At the DFT (LDA) level, GaSe [I4/mcm, #140] shows a mean atomic volume of 21.3 Å³ per atom. Experimentally, GaSe (P63/mmc) has a volume of 24.24 Å³/atom (diffraction).
According to DFT-r2SCAN, MnCo [P-6m2, #187] (+3% [0001] uniaxial strain, lateral dimensions fixed) has a DOS near EF (about ±0.2 eV) of 1.383 states/eV per atom, an avg. Fermi velocity vF of 3.116 10⁵ m/s, an E(ε) − E(0) of 15.40 meV/atom and a uniaxial stress σ (positive in tension) of 15.82 GPa.